Experimentally, Sc2MnRh5B2 (P4/mbm) has a volume of 13.43 Å³/atom (diffraction). We ran DFT (PBE) on Sc2MnRh5B2 (P4/mbm, No. 127) and found that its V/N is 13.4 Å3/atom.

When CsO (Immm) at ambient pressure is measured, the volume is 26.11 Å³/atom (diffraction). We ran PET-MAD-S 1.6 (machine-learned potential) on cesium peroxide (Immm, No. 71) (at 1 GPa) and found that its V/N is 25.3 Å3/atom.

We ran DFT (r2SCAN) on ordered Sn0.5Ge1.5SiN4 (Pm, No. 6) (+3.6% biaxial strain in the (001) plane, other dimensions held) and found that its calculated smallest valence-to-conduction band gap at the same k-point is 2.258 eV.

When In4PO4I (C2/m, No. 12) (+2% uniaxial strain along [100]) is calculated with DFT (r2SCAN), the a-axis lattice constant is 13.20 angstrom, the unit cell dimension b is 3.686 angstrom, the c-axis length is 8.264 angstrom, the mass density is 5.936 g/cm3, the average nearest-neighbour interatomic distance is 2.267 angstrom and the shortest P–neighbor distance in the first coordination shell is 2.657 angstrom.

When CsCdF2I (Pmmm, No. 47) (-1% biaxial strain in the (001) plane) is calculated with PBE0@PBE, the calculated smallest valence-to-conduction band gap at the same k-point is 4.016 eV.

When Fe2Co2PtNi (Amm2, No. 38) (-1.2% biaxial strain in the (010) plane) is calculated with DFT (PBEsol), the average DOS within approximately ±0.2 eV of the Fermi level is 0.890 states/eV per atom, the spin polarization near the Fermi level is -44.61 %, the maximum local spin moment is 2.708 Bohr magnetons, the elastic strain energy is 2.990 meV/atom and the average of the two in-plane principal stresses (tension taken as positive) is -3.480 GPa.

When In5Al3N8 (C2/m) (+1% biaxial strain in the (010) plane, other dimensions held) is calculated with DFT (PBEsol), the hole conductivity effective mass (directional harmonic mean) is 0.684 m₀, the elastic strain energy is 3.173 meV/atom and the average of the two in-plane principal stresses (tension taken as positive) is 4.764 GPa.

When a freestanding sheet of ordered WS1.5Se0.5 is calculated with DFT (PBEsol), the E_vac − E_VBM is 5.56 eV.

We ran CHGNet 0.3.0 (machine-learned potential) on ordered Ge0.2Si0.8 (R3m, No. 160) and found that its V/N is 21.0 Å3/atom.

We ran rVV10 on ordered CdS0.25Se0.25Te0.5 (Pmm2, No. 25) and found that its calculated energy gap is 0.00 eV.

When CuAl2-type chromium diantimonide (I4/mcm, No. 140) (spins ferromagnetic) is calculated with WC (remark: doubtful: it includes the strain energy of another functional's geometry), the ΔHf is 0.16 eV/atom.

We ran PBE+D3(BJ) on Re2S3Te (P3m1) and found that its ΔHf is -0.23 eV/atom.